DFT results

Ge4V2O13 in C2 by r2SCAN+U -> E_f -1.96 eV/atom
Ba2CaB2N4 in Cmmm by r2SCAN+rVV10 -> E_f -1.32 eV/atom
InTe2 in P-3m1 by r2SCAN+rVV10 -> E_f -0.24 eV/atom
Rb2PdGeO4 in P21 by r2SCAN meta-GGA -> E_f -1.52 eV/atom
Ac2RuRhGe2 in P-4m2 by DFT (PBEsol) -> E_f -0.73 eV/atom
Hf2NiSb2 in I-42d by r2SCAN+rVV10 -> E_f -0.53 eV/atom
CdIn10GeTe13Se5 in P1 by r2SCAN+rVV10 -> E_f -0.43 eV/atom
Ho6Ni13Si3 in R-3m by r2SCAN meta-GGA -> E_f -0.60 eV/atom
SnSb2Te4 in R-3m by r2SCAN meta-GGA -> E_f -0.17 eV/atom [measured: formation enthalpy = -143.6 kJ/mol (powder, 298 K, EMF of concentration cells)]
2-MnP4 in P-1 by r2SCAN meta-GGA -> E_f -0.35 eV/atom
AgSbSe2 in Pnma by r2SCAN+D4 -> E_f -0.21 eV/atom [measured: AgSbSe2 (Fm-3m): formation enthalpy = -91 kJ/mol (298 K, EMF)]
Hf27Te8Se10 in I4mm, no spin by r2SCAN+rVV10 -> E_f -0.91 eV/atom